Simulation summary

compound & space group & case & functional & remark & result & measured \\
\hline
Al$_{2}$B & P$\bar{3}$m1 & at the lattice parameters of Al$_{2}$C & DFT-LDA & - & lowest optical phonon at the zone centre (negative if imaginary) 284.6 cm⁻¹ & - \\
ordered Zn$_{2}$AsI$_{0.5}$Br$_{0.5}$ & I$\bar{4}$ & - & r2SCAN meta-GGA & without LO-TO splitting & top optical phonon 297 cm-1 & - \\
TaMoNiPt & Pmmm & - & PET-OMat-S (machine-learned potential) & - & shear modulus (Hill average) 94.66 GPa; Young's modulus (Hill average) 249.7 GPa; Poisson's ratio (Hill average) 0.319; longitudinal speed of sound in a polycrystal 4.903 km/s; transverse speed of sound in a polycrystal 2.529 km/s; elastic Debye temperature 342.7 K & - \\
LiAgGa$_{2}$S$_{4}$ & I$\bar{4}$2m & +1.2% (001) biaxial strain & DFT-LDA & - & lowest optical phonon at the zone centre (negative if imaginary) 62.90 cm⁻¹ & - \\
Mo$_{2}$NiRh & Cmmm & - & HSE06 hybrid DFT & - & lowest optical phonon at the zone centre (negative if imaginary) 86.13 cm⁻¹ & - \\
ordered ZrHf$_{0.75}$Ti$_{0.25}$Ge & I$\bar{4}$2m & - & r2SCAN+SOC & - & density of states within about 0.4 eV of the Fermi level 0.684 states/eV per atom & - \\
BeAg2TiS4 & I-42m & - & MS1 & - & hole mass (harmonic mean over directions) 3.530 m_e & - \\
ordered In$_{0.75}$Ga$_{0.25}$Se$_{0.75}$S$_{0.25}$ & R3m & under +4.5% shear between [1$\bar{1}$00] and [0001] & rVV10 & doubtful: the gap is so narrow that the bands may be crossed or inverted & calculated smallest direct gap 0.071 eV & - \\
M-type LuTaO4 & C2/c & - & DFT (PBEsol) & - & volume 11.7 Å³/atom & LuTaO4 (P2/c): volume 11.92 Å³/atom (diffraction) \\
AuZn4 & Immm & on the lattice of AuAg4 & r2SCAN+SOC & - & density of states within about 0.2 eV of the Fermi level 0.322 states/eV per atom & - \\
AcScTeO$_{6}$ & P312 & +1% uniaxial deformation along [0001] & MACE-MPA-0+D3(BJ) (machine-learned potential) & - & energy relative to the unstrained cell 0.535 meV/atom; uniaxial stress, positive in tension 1.169 GPa & - \\
La$_{4}$N$_{2}$S$_{3}$ & C2/c & - & PET-OMAD-S (machine-learned potential) & - & energy of formation -1.78 eV/atom & - \\
LaTeF & P$\bar{6}$m2 & - & MN12-L & - & mean electron mass 0.28 m_e & - \\
HfTaW$_{4}$ & Cmmm & - & LAK & - & volume 17.4 Å³/atom & - \\
ordered Cd$_{0.6}$Zn$_{0.4}$S$_{0.8}$Se$_{0.2}$ & R3m & uniaxially strained by -1.5% along [11$\bar{2}$0], zero transverse strain & HSE06 hybrid DFT & - & lowest optical phonon at the zone centre (negative if imaginary) 28.21 cm⁻¹ & - \\
MgZnHgO$_{3}$ & P2/m & - & DFT (PBEsol) & - & bulk modulus 131 GPa & - \\
SrLi2SiTe4 & I-42m & +2.4% biaxial strain in the (001) plane & PBEsol+D3(BJ) & - & lowest optical phonon at the zone centre (negative if imaginary) 47.70 cm⁻¹ & - \\
TiPdPb & F$\bar{4}$3m & - & r2SCANh & - & calculated band gap 0.79 eV & - \\
Ga$_{4}$BP$_{4}$Sb & R3m & under 12 GPa pressure & OFR2 & - & density of states within about 0.2 eV of the Fermi level 0.112 states/eV per atom & - \\
ordered Ge$_{0.25}$Si$_{0.75}$ & Cmcm & biaxially strained by -2.25% in the (001) plane, cell otherwise fixed & HSE06 hybrid DFT & - & calculated band gap 0.87 eV & - \\
rock-salt CsF & Fm-3m & -0.8% uniaxial strain along [001] & DFT-LDA & - & energy relative to the unstrained cell 0.326 meV/atom; uniaxial stress, positive in tension -0.574 GPa & - \\
IrGe & R$\bar{3}$m & - & HSE06 hybrid DFT & - & calculated band gap 0.00 eV & IrGe (Pnma): band gap 0 eV (a metal, no gap) \\
CO$_{2}$ & C2/c & - & r2SCAN+D3(BJ) & doubtful & lattice constant a 6.100 Å; lattice constant c 5.027 Å & - \\
K$_{2}$CdGeS$_{4}$ & C2 & at the lattice parameters of K$_{2}$CdSnS$_{4}$ & PET-OMAD-S+D3(BJ) (machine-learned potential) & - & lowest optical phonon at the zone centre (negative if imaginary) 48.70 cm⁻¹ & - \\
ordered Hf$_{0.5}$Zr$_{0.5}$Co$_{2}$ & F$\bar{4}$3m & - & DFT (PBEsol) & - & Poisson's ratio (Hill average) 0.292; longitudinal speed of sound in a polycrystal 5.716 km/s; transverse speed of sound in a polycrystal 3.096 km/s; elastic Debye temperature 437.2 K & - \\
Sr$_{2}$AuAs & R3m & - & vdW-DF3-opt1 & - & volume 31.7 Å³/atom & - \\
Sc$_{3}$GeSe$_{2}$ & Immm & - & r2SCAN-L & - & volume 20.6 Å³/atom & - \\
GeTe$_{2}$ & Fdd2 & +1.5% (001) biaxial strain & DFT (PBEsol) & - & volume 35.9 Å³/atom & - \\
SrCuZnGa2 & I-4m2 & on the lattice of SrAuZnGa2 & DFT (PBEsol) & - & calculated band gap 0.00 eV & - \\
Mg4IrCuGe2 & P-6m2 & - & DFT-LDA & - & volume 16.8 Å³/atom & - \\
NbTiMo$_{2}$ & Imm2 & at the lattice parameters of NbWMo$_{2}$ & HSE12s & - & calculated band gap 0.00 eV & - \\
RbCl$_{2}$ & I4/mmm & - & DFT (PBEsol) & - & static permittivity 9.0 & - \\